{"formula": "SnSSe", "sg": "Cc", "xc": "MACE-MPA-0 (machine-learned potential)", "volume [Å³/atom]": 31}
{"formula": "ZrHfGe2O8", "sg": "Pmmm", "case": "under biaxial strain of -1% in the (001) plane", "xc": "PET-OMAD-S+D3(BJ) (machine-learned potential)", "volume [Å³/atom]": 11}
{"formula": "SnGe2Te2Se", "sg": "P1", "xc": "DFT (PBEsol)", "volume [Å³/atom]": 27}
{"formula": "Al3Sc5N8", "sg": "R-3m", "xc": "r2SCAN meta-GGA", "volume [Å³/atom]": 10}
{"formula": "SiGe5N8", "sg": "Pm", "case": "under biaxial strain of -3% in the (010) plane", "xc": "DFT (PBEsol)", "volume [Å³/atom]": 11}
{"formula": "Zn2CdMgS4", "sg": "P3m1", "case": "under biaxial strain of -0.75% in the (0001) plane", "xc": "CHGNet 0.3.0 (machine-learned potential)", "volume [Å³/atom]": 22}
{"formula": "CuLiO", "sg": "C2/c", "case": "under 2.5 GPa", "xc": "MACE-MPA-0 (machine-learned potential)", "volume [Å³/atom]": 12, "measured": "CuLiO (I4/mmm) at ambient pressure: volume = 11.50 Å³/atom (diffraction)"}
{"formula": "MoNiMn2O6", "sg": "R3", "xc": "PBE+U", "volume [Å³/atom]": 11}
{"formula": "ZrHf5CN5", "sg": "Cm", "xc": "PET-OMat-S (machine-learned potential)", "volume [Å³/atom]": 12}
{"formula": "Bi2TiAlO6", "sg": "Fm-3m", "case": "at 9 GPa", "xc": "PET-OMat-S (machine-learned potential)", "volume [Å³/atom]": 11}
{"formula": "CuCo2Cr", "sg": "R-3m", "xc": "DFT (PBE)", "volume [Å³/atom]": 11}
{"formula": "Ni3La7", "sg": "P63mc", "case": "under biaxial strain of +1% in the (10-10) plane", "xc": "DFT (PBE)", "volume [Å³/atom]": 29, "measured": "unstrained Ni3La7 (P63mc): volume = 28.83 Å³/atom (diffraction)"}
{"formula": "Nb2S3Se", "sg": "P3m1", "xc": "GFN1-xTB (tight binding)", "volume [Å³/atom]": 17}
{"formula": "Mo2VSc", "sg": "P2/m", "case": "under biaxial strain of +3% in the (010) plane", "xc": "DFT (PBEsol)", "volume [Å³/atom]": 16}
{"formula": "Al2InSc2N5", "sg": "Immm", "case": "uniaxially strained by -1.5% along [100]", "xc": "DFT (PBEsol)", "volume [Å³/atom]": 10}
{"formula": "Ga2AlAs3", "sg": "I-4m2", "xc": "WC", "volume [Å³/atom]": 23}
{"formula": "RuHfN2", "sg": "P4/mmm", "xc": "DFT (PBEsol)", "volume [Å³/atom]": 11}
{"formula": "BaSrZr2O6", "sg": "Pmm2", "xc": "rigid-ion Morse (force field)", "remark": "doubtful", "volume [Å³/atom]": 15}
{"formula": "Sc2TaVO8", "sg": "I-4", "case": "-3% biaxial strain in the (001) plane", "xc": "MACE-MPA-0 (machine-learned potential)", "volume [Å³/atom]": 11}
{"formula": "Au4Pd", "sg": "C2/m", "case": "under biaxial strain of -1.5% in the (010) plane", "xc": "EAM (force field)", "volume [Å³/atom]": 16}
{"formula": "NiPtFe", "sg": "P3m1", "case": "under biaxial strain of +1% in the (0001) plane", "xc": "PW91", "volume [Å³/atom]": 13}
{"formula": "InSc3YN5", "sg": "R3m", "xc": "DFT-LDA", "volume [Å³/atom]": 12}
{"formula": "rock-salt rubidium iodide", "xc": "r2SCAN meta-GGA", "volume [Å³/atom]": 51, "measured": "volume = 49.47 Å³/atom (diffraction)"}
{"formula": "Al2Nb3Ti3C4", "sg": "P-3m1", "case": "under biaxial strain of +1% in the (0001) plane", "xc": "r2SCAN meta-GGA", "volume [Å³/atom]": 13}
{"formula": "WC-type niobium(III) nitride", "case": "under 12 GPa", "xc": "DFT (PBEsol)", "volume [Å³/atom]": 10, "measured": "NbN (P-6m2) at ambient pressure: volume = 10.44 Å³/atom (diffraction)"}
{"formula": "SnNaN", "sg": "P63mc", "case": "uniaxially strained by -2% along [0001]", "xc": "DFT (PBEsol)", "volume [Å³/atom]": 17, "measured": "unstrained SnNaN (P63mc): volume = 17.44 Å³/atom (220 K, diffraction)"}
{"formula": "LaCa3Ge8", "sg": "P-4m2", "case": "under biaxial strain of +1% in the (100) plane", "xc": "DFT (PBE)", "volume [Å³/atom]": 24}
{"formula": "ZnGa2Te4 (zinc gallium telluride)", "sg": "Fmm2", "xc": "DFT (PBE)", "volume [Å³/atom]": 31}
{"formula": "TaTi4C2N3", "sg": "R3m", "xc": "r2SCAN meta-GGA", "volume [Å³/atom]": 10}
{"formula": "Ga2Al3N5", "sg": "I-4m2", "case": "at 6 GPa", "xc": "DFT (PBE)", "volume [Å³/atom]": 11}
{"formula": "HfTaTi2Si4", "sg": "Pmmm", "case": "at 3 GPa", "xc": "DFT (PBEsol)", "volume [Å³/atom]": 15}
{"formula": "β-quartz germanium(IV) oxide", "xc": "DFT (PBE)", "volume [Å³/atom]": 17, "measured": "GeO2 (P42/mnm): volume = 9.22 Å³/atom (diffraction)"}